TmPt3 in Pm-3m by PBE → volume 17.1 Å³/atom; vs expt.: volume 16.48 Å³/atom (diffraction)
cubic perovskite barium metastannate by r2SCAN+rVV10 → isotropic shear modulus 106 GPa, isotropic Young's modulus 261 GPa, isotropic Poisson's ratio 0.235, elastic constant C11 304 GPa, elastic constant C12 93.7 GPa, elastic constant C13 93.7 GPa; vs expt.: shear modulus 99.9 GPa (cubic, ceramic), Young's modulus 244 GPa (cubic, ceramic), Poisson's ratio 0.22 (cubic, ceramic, 298 K, about 95% dense, derived from measured E and G)
PbAlO(BO3) in Pnma by vdW-DF-cx → volume 11.5 Å³/atom; vs expt.: volume 11.33 Å³/atom (diffraction)
monoclinic copper difluoride by r2SCAN → lattice constant a 3.326 Å, lattice constant b 4.534 Å, cell angle β 120.56 degrees; vs expt.: a = 3.302, b = 4.56, c = 5.352 Å (295 K, powder X-ray diffraction, on the paper's own axes)
413 MAX phase AlTi4N3 by PBEsol → bulk modulus 213 GPa; vs expt.: bulk modulus 185 GPa (sound velocities)
NaYbP2S6 in P-1 by r2SCANh → formation energy -1.02 eV/atom
TlTaS3 in Pnma by r2SCAN+rVV10 → calculated band gap 0.55 eV; vs expt.: band gap 0.78 eV (chain structure of edge-sharing double octahedra, powder, optical measurement)
Li2B4O7 (LB4) in I41cd by vdW-DF-cx → isotropic shear modulus 43.6 GPa, isotropic Young's modulus 95.5 GPa, isotropic Poisson's ratio 0.0956, elastic constant C11 129 GPa, elastic constant C12 -6.1 GPa, elastic constant C13 23.1 GPa; vs expt.: C11 135 GPa (single crystal, constant electric field), C12 1.5 GPa (tetragonal), C13 30 GPa (single crystal)
hexagonal Ce3Al by r2SCAN+D4 → formation energy -0.20 eV/atom; vs expt.: formation enthalpy -110 kJ/mol (give or take 0.02, at 300 K, by direct isoperibol calorimetry)
pyrite ferrous disulfide by PBE+U → spin moment of Fe 3.45 μB
B2 rhodium aluminide in Pm-3m by PBEsol → lattice constant a 2.972 Å; vs expt.: a = 2.986 Å (CsCl type)
monoclinic sodium metathioantimonite by MS2 → volume 23.8 Å³/atom; vs expt.: NaSbS2 (P-1): volume 23.95 Å³/atom (diffraction)
antifluorite rubidium(I) oxide by PBE → lattice constant a 6.867 Å; vs expt.: a = 6.74 Å (fluorite, X-ray diffraction)
CeMoO4Cl in Pc by PBE → volume 16.0 Å³/atom; vs expt.: volume 15.71 Å³/atom (297 K, diffraction)
BaPd(IO3)4 in P1 by PBE → lattice constant a 6.068 Å, lattice constant b 7.552 Å, lattice constant c 8.215 Å, cell angle α 105.18 degrees, cell angle β 95.38 degrees, cell angle γ 112.78 degrees
Ni2ZrAl in Fm-3m by rVV10 → volume 14.6 Å³/atom
CdO (cadmium monoxide) in Fm-3m by r2SCAN → volume 13.0 Å³/atom; vs expt.: volume 12.94 Å³/atom (diffraction)
double perovskite Sr2YbNbO6 by r2SCAN+rVV10 → cohesive energy 6.36 eV per atom
perovskite YbFO by PBE → volume 10.8 Å³/atom; vs expt.: volume 11.01 Å³/atom (diffraction)
rock-salt potassium bromide in Fm-3m by LAK (remark: without LO-TO splitting) → highest zone-center phonon frequency 128 cm-1; vs expt.: KBr (Fm-3m): highest zone-centre phonon 115 cm⁻¹ (film, far-infrared transmission)
SnF4 in I4/mmm by r2SCAN+rVV10 → lattice constant a 4.062 Å, lattice constant c 7.670 Å; vs expt.: a = 4.05, c = 7.93 Å (tetragonal)
B1 lanthanum mononitride by BEEF-vdW → lattice constant a 5.327 Å; vs expt.: a = 5.301 Å (NaCl type)
CsB3O5 in P212121 by HSE06+D3 → calculated band gap 7.35 eV; vs expt.: optical gap 7.42 eV (absorption edge)
Fe2Ge3 in P-4c2 by HSE06+D3 → spin moment of Fe 2.52 μB
α-potassium lutetium double tungstate by PBE (remark: the highest of several in any direction) → LO phonon at Γ 906 cm⁻¹
HgCl2 (corrosive sublimate) in Pnma, based on the r²SCAN-rVV10 crystal structure by HISS → calculated band gap 4.84 eV; vs expt.: optical gap 4.45 eV (300 K, optical absorption edge)
K2Ce(PO4)2 in I41/amd by PBE0 → lattice constant a 6.830 Å, lattice constant c 17.721 Å; vs expt.: a = 7.032, c = 16.68 Å (diffraction)
Lu5In3 in P63/mcm by PBE → volume 27.3 Å³/atom
cristobalite-like boron orthophosphate by vdW-DF3-opt2 → volume 10.4 Å³/atom; vs expt.: volume 10.38 Å³/atom (diffraction)
stage-1 rubidium graphite by PBE → longitudinal speed of sound 8.59 km/s, transverse speed of sound 5.20 km/s, Debye temperature 299 K; vs expt.: Debye temperature 361.9 K (calorimetric, low-temperature calorimetry)
Zr2Ga in I4/mcm by r2SCAN-L → formation energy -0.49 eV/atom; vs expt.: formation enthalpy -160.2 kJ/mol (powder, high-temperature direct synthesis calorimetry)
perovskite KZnF3 in Pm-3m by MS2 → isotropic shear modulus 38.2 GPa, isotropic Young's modulus 99.2 GPa, isotropic Poisson's ratio 0.299, elastic constant C11 139 GPa, elastic constant C12 54.3 GPa, elastic constant C13 54.3 GPa; vs expt.: shear modulus 39.2 GPa (Voigt average of measured elastic constants), Poisson's ratio 0.289 (cubic perovskite, 295 K, Hill average of measured single-crystal elastic constants, ultrasonic pulse), C11 134.5 GPa, C12 52.7 GPa